Computed values

r2SCAN gives Er4Hf3O12 (space group P-1) (remark: without LO-TO splitting) a highest Γ-point phonon frequency of 742 cm-1. r²SCAN+rVV10 gives sodium aluminum bromide (space group I41/a, tetragonal) (remark: without LO-TO splitting) a highest Γ-point phonon frequency of 395 cm-1. r²SCAN+rVV10 predicts that sodium tetrabromogallate (space group I41/a, tetragonal) (remark: without LO-TO splitting) has a highest Γ-point phonon frequency of 268 cm-1. r2SCAN gives NbAuCu2Se4 (space group P-42m, tetragonal) (remark: without LO-TO splitting) a highest Γ-point phonon frequency of 302 cm-1. r2SCAN gives dreyerite (bismuth vanadium tetraoxide) (remark: without LO-TO splitting) a highest Γ-point phonon frequency of 877 cm-1. In the lab, it shows a highest zone-centre phonon of 858 cm⁻¹ (Raman). r²SCAN+rVV10 predicts that LaTlS2 (space group R-3m, rhombohedral) (remark: without LO-TO splitting) has a highest Γ-point phonon frequency of 246 cm-1. r²SCAN+rVV10 predicts that caesium metagermanate (space group C2/m, monoclinic) (remark: without LO-TO splitting) has a highest Γ-point phonon frequency of 787 cm-1. r²SCAN+rVV10 gives copper(I) dicyanamide (space group Cmcm, orthorhombic) (remark: without LO-TO splitting) a highest Γ-point phonon frequency of 2397 cm-1. Experimentally, it has a highest zone-centre phonon of 2294 cm⁻¹ (powder, Raman and infrared spectroscopy). r²SCAN+rVV10 gives HgPb2S2I2 (space group C2/m, monoclinic) (remark: without LO-TO splitting) a highest Γ-point phonon frequency of 362 cm-1. r2SCAN predicts that Sm3AgSnS7 (space group P63) (remark: without LO-TO splitting) has a highest Γ-point phonon frequency of 390 cm-1. r²SCAN+rVV10 predicts that LiI3·2H2O (space group P1, triclinic) (remark: without LO-TO splitting) has a highest Γ-point phonon frequency of 3702 cm-1. r²SCAN+rVV10 gives HfK4Te3Cl2 (space group Cmcm, orthorhombic) (remark: without LO-TO splitting) a highest Γ-point phonon frequency of 173 cm-1. r2SCAN gives Li2SiN2 (space group I-42d, tetragonal) (remark: without LO-TO splitting) a highest Γ-point phonon frequency of 936 cm-1. r2SCAN gives β-GaS (space group P63/mmc) (remark: without LO-TO splitting) a highest Γ-point phonon frequency of 362 cm-1. As measured, it has a highest zone-centre phonon of 359 cm⁻¹ (layered hexagonal, Raman spectroscopy). r²SCAN+rVV10 gives BiBr3 (space group C2/m) (remark: without LO-TO splitting) a highest Γ-point phonon frequency of 168 cm-1. r²SCAN+D4 predicts that scandium oxyiodide (space group Pmmn, orthorhombic) (remark: without LO-TO splitting) has a highest Γ-point phonon frequency of 548 cm-1.